YCoC(102) (space group P42/mmc, No. 131) by DFT (r2SCAN) → E_surf 1.88 J/m2
chalcopyrite CdSiP2 by DFT (r2SCAN) → magnetic moment per atom 0.00 μB/atom
FeSn2Ge (space group Cmcm) by DFT (r2SCAN) → volumetric mass density 6.07 g/cm3, decomposition energy (negative if stable) 96 meV per atom, crystal binding energy relative to isolated atoms 3.70 eV/atom, N(EF) 0.23 per eV per atom
AlNbIrTe5 (space group C2/m, No. 12) by r²SCAN+rVV10 → largest atom-resolved magnetic moment 0.71 Bohr magnetons, net magnetization 0.00 T, spin polarization ratio at the Fermi energy (absolute value) 0.00 %, energy gain of the FM state over the most stable alternative spin configuration -9 meV per magnetic atom
ScGaO2 (space group P21/m, No. 11) by DFT (r2SCAN) → magnetic moment per atom 0.00 μB/atom
Sr2RuO5 (space group P212121, No. 19) by DFT (r2SCAN) → volume 13.6 Å3/atom
NbO(PO4) (space group P-4m2) by DFT (r2SCAN) → volume 12.0 Å3/atom [experimental value: NbO(PO4) (P4/n): volume = 11.97 Å³/atom (298 K, diffraction)]
ordered TiP2Te0.5Se5.5 (space group P1, No. 1) by r²SCANh → volume 30.2 Å3/atom
TeO2F2 (space group P21/c, No. 14) by r²SCAN+rVV10 → bulk modulus 51 GPa
Ti4Mn2O (space group Fd-3m) by DFT (r2SCAN) → bulk modulus 124 GPa
LiMnGe (space group F-43m, No. 216) by DFT (r2SCAN) → magnetic moment per atom 1.33 μB/atom
KCoAs (space group P4/nmm) by r²SCAN+rVV10 → magnetic moment per atom 0.00 μB/atom
Y2Fe3RhGe4 (space group P-4m2) by DFT (r2SCAN) → volumetric mass density 7.21 g/cm3, decomposition energy (negative if stable) 39 meV per atom, crystal binding energy relative to isolated atoms 4.88 eV/atom, N(EF) 0.49 per eV per atom
HfFe4As2 (space group P42/mnm, No. 136) by DFT (r2SCAN) → volumetric mass density 9.42 g/cm3, crystal binding energy relative to isolated atoms 4.67 eV/atom, N(EF) 0.586 per eV per atom
Cu6ZnO8 (space group Fm-3m, No. 225) by r²SCAN+DMFT at 600 K, paramagnetic → highest DMFT-calculated instantaneous local moment along the quantization axis 0.86 Bohr magnetons
CdBe2O3 (space group P-421m) by DFT (r2SCAN) → calculated smallest valence-to-conduction band separation at the same k-point 0.88 eV
CoFe3Rh2O9 (space group P63/mcm) by r²SCAN+U → volumetric mass density 5.94 g/cm3, N(EF) 0.143 per eV per atom
LuIrO4 (space group P21/c, No. 14) by hybrid DFT (HSE06) → magnetic moment per atom 0.00 μB/atom
Ca3La2MgTa2O12 (space group P1, No. 1) by DFT (r2SCAN) → magnetic moment per atom 0.00 μB/atom
Hg15Ni13O28 (space group P-3, No. 147) by DFT (r2SCAN) → magnetic moment per atom 0.00 μB/atom
SrC3 (space group C2/m) by r²SCAN+rVV10 → volumetric mass density 3.36 g/cm3, decomposition energy (negative if stable) -9 meV per atom, crystal binding energy relative to isolated atoms 6.41 eV/atom, N(EF) 0.13 per eV per atom
Eu3Hf3Sb4 (space group C2/m) by DFT (r2SCAN) → volumetric mass density 8.42 g/cm3, decomposition energy (negative if stable) 115 meV per atom, crystal binding energy relative to isolated atoms 4.41 eV/atom, N(EF) 0.82 per eV per atom
Rb2AuSn (space group I-4c2) by hybrid DFT (HSE06) → calculated band gap 1.15 eV
YTaN (space group Pmmn, No. 59), non-spin-polarized by DFT (r2SCAN) → formation energy per atom -1.21 eV/atom
SnSb2Se3S (space group P21/m) by r²SCAN+rVV10 → formation energy per atom -0.34 eV/atom
Mo2Mn4Ga3C3 (space group Cmcm, No. 63), non-spin-polarized by DFT (r2SCAN) → calculated band gap 0.00 eV
InSn3 (space group P6/mmm, No. 191) by r²SCAN+rVV10 → formation energy per atom 0.06 eV/atom
Mg2Cd5FeSn4O16 (space group P1) by r²SCAN+U → formation energy per atom -1.88 eV/atom
BiIn2O5 (space group P1) by r²SCAN+rVV10 → calculated smallest valence-to-conduction band separation at the same k-point 1.79 eV
MoAsO4 (space group Pna21), bands: r2scan, kelvin: 600 by r²SCAN+DMFT on the frontier bands at 600 K → instantaneous on-site magnetic moment along a single axis from dynamical mean-field theory applied to the frontier bands 0.98 Bohr magnetons
KInSe2 (space group C2/c) by r²SCAN+rVV10 → volume 31.3 Å3/atom [experimental value: volume = 31.17 Å³/atom (diffraction)]
NaGd4H3Br8 (space group Pm, No. 6) by hybrid DFT (HSE06) → calculated band gap 1.03 eV